Simulation summary

## enargite-type copper(I) tetrathiophosphate
DFT (PBE) results
theoretical widest gap near the Fermi level: 1.007 eV
theoretical gap between filled and empty levels: 1.007 eV

## Mo3 S8 W1 [Pmm2, no. 25], neutral S-site vacancy (VS) (site 1 of 4), supercell of 24 atoms
PBE0 results
theoretical widest gap near the Fermi level: 1.533 eV
theoretical gap between filled and empty levels: 1.533 eV

## Mo1 Se4 W1 [P-6m2, no. 187], with +2.4% equibiaxial strain applied parallel to (0001)
GFN1-xTB (tight binding) results
theoretical widest gap near the Fermi level: 0.945 eV
theoretical gap between filled and empty levels: 0.945 eV
measured: Mo0.5W0.5Se2 (monolayer, P63/mmc): optical gap = 1.65 eV (monolayer, 12 K, photoluminescence)

## Ge1 S4 Sn1, Al substituting for Ge (AlGe) in a sheet, 16.7% Al-doped
DFT (PBEsol) results
theoretical widest gap near the Fermi level: 0.942 eV
theoretical gap between filled and empty levels: 0.000 eV

## antimony sulfide iodide [Pnma, no. 62], neutral I-on-S antisite (IS), supercell of 24 atoms
DFT (LDA) results
theoretical widest gap near the Fermi level: 1.236 eV
theoretical gap between filled and empty levels: 0.000 eV
measured: undoped SbSI (paraelectric, Pnma): optical gap = 1.95 eV (300 K, optical absorption edge)

## Mg6 S2 Se3 Te1 [P3m1, no. 156], neutral Se-site vacancy (VSe) (site 3 of 3), supercell of 48 atoms
PBE0@PBE results
theoretical widest gap near the Fermi level: 2.597 eV
theoretical gap between filled and empty levels: 2.597 eV

## Mo2 Se1 Te3 [P3m1, no. 156]
optB86b-vdW results
theoretical widest gap near the Fermi level: 0.267 eV
theoretical gap between filled and empty levels: 0.267 eV

## S4 Se1 Te1 Zn6 [P3m1, no. 156], neutral S interstitial (S_{i}), supercell of 36 atoms
DFT (PBE) results
theoretical widest gap near the Fermi level: 1.043 eV
theoretical gap between filled and empty levels: 1.043 eV

## As1 P1 Sn1 Zn1 [Cc, no. 9], neutral P-site vacancy (VP), supercell of 32 atoms
r2SCAN+D3(BJ)-ATM results
theoretical widest gap near the Fermi level: 0.349 eV
theoretical gap between filled and empty levels: 0.000 eV

## scandium orthotantalate [Pc, no. 7]
r2SCAN+rVV10 results
theoretical widest gap near the Fermi level: 3.441 eV
theoretical gap between filled and empty levels: 3.441 eV

## Al1 Cu2 Ga1 O4 [C2/m, no. 12], neutral Al-site vacancy (VAl), 32-atom simulation cell, +2.4% equibiaxial strain parallel to (10-10)
HSE03 results
theoretical widest gap near the Fermi level: 0.933 eV
theoretical gap between filled and empty levels: 0.000 eV
net spin moment of the cell: 3 μB
largest spin moment on one atom: 0.323 μB
measured: undoped CuAl0.5Ga0.5O2 (alloy, R-3m): band gap = 2.84 eV (optical absorption)

## Y2ZnS4 thiospinel
HSE03 results
theoretical widest gap near the Fermi level: 1.442 eV
theoretical gap between filled and empty levels: 1.442 eV